{"formula": "ordered Zr0.375Ti0.625Si", "sg": "Pmm2, #25", "xc": "r²SCAN", "volume per atom [Å^3/atom]": 16.0}
{"formula": "GaAlCO", "sg": "P3m1", "case": "+1.2% uniaxial strain along [0001]", "xc": "MACE-MPA-0 (machine-learned potential)", "remark": "doubtful: it relaxed to a cell whose proportions differ from the given one's by over 8%", "volume per atom [Å^3/atom]": 12.4}
{"formula": "Pt2Si", "sg": "Fm-3m, #225", "xc": "GGA-PBE", "volume per atom [Å^3/atom]": 15.8, "experiment": "Pt2Si (I4/mmm): volume = 15.49 Å³/atom (diffraction)"}
{"formula": "Ag4FCl3", "sg": "P4/mmm, #123", "case": "-1% biaxial strain parallel to (110)", "xc": "GFN1-xTB (tight binding)", "volume per atom [Å^3/atom]": 20.0}
{"formula": "WCu", "sg": "P4/nmm, #129", "xc": "LDA", "volume per atom [Å^3/atom]": 13.5}
{"formula": "ordered Si0.5Ge0.25Sn0.25", "sg": "R3m, #160", "case": "-1.5% uniaxial strain parallel to [11-20]", "xc": "CHGNet 0.3.0 (machine-learned potential)", "remark": "doubtful: it relaxed to a cell whose proportions differ from the given one's by over 8%", "volume per atom [Å^3/atom]": 24.5}
{"formula": "HfSn3O8", "sg": "P-4m2, #115", "case": "P = 4 GPa", "xc": "GGA-PBE", "volume per atom [Å^3/atom]": 11.5}
{"formula": "SnPt2Se6", "sg": "P-3m1, #164", "xc": "PBE+D3(BJ)", "volume per atom [Å^3/atom]": 21.6}
{"formula": "Pd", "xc": "GFN1-xTB (tight binding)", "volume per atom [Å^3/atom]": 15.8, "experiment": "volume = 14.71 Å³/atom (diffraction)"}
{"formula": "Na2PO8Br", "sg": "P3, #143", "xc": "SevenNet-0 (machine-learned potential)", "volume per atom [Å^3/atom]": 26.4}
{"formula": "LaPb2TaO6", "sg": "R-3", "case": "R-3 order with 73% unlike pairs", "xc": "GGA-PBE", "volume per atom [Å^3/atom]": 15.9}
{"formula": "ordered Ga0.4Al0.6P", "sg": "Imm2, #44", "xc": "GGA-PBEsol", "volume per atom [Å^3/atom]": 20.3}
{"formula": "LuTaO4", "sg": "Cmmm, #65", "xc": "r²SCAN", "volume per atom [Å^3/atom]": 12.6, "experiment": "LuTaO4 (P2/c): volume = 11.92 Å³/atom (diffraction)"}
{"formula": "2H-MoTe2", "case": "+2.4% uniaxial strain parallel to [1-100]", "xc": "LDA", "volume per atom [Å^3/atom]": 24.4, "experiment": "unstrained MoTe2 (P63/mmc): volume = 24.96 Å³/atom (diffraction)"}
{"formula": "TiHf2NbO8", "sg": "Cmm2, #35", "xc": "SevenNet-l3i5 (machine-learned potential)", "volume per atom [Å^3/atom]": 12.2}
{"formula": "GaSe", "sg": "I4/mcm, #140", "case": "-1.2% uniaxial strain parallel to [110]", "xc": "r²SCAN", "volume per atom [Å^3/atom]": 23.6, "experiment": "unstrained GaSe (P63/mmc): volume = 24.13 Å³/atom (diffraction)"}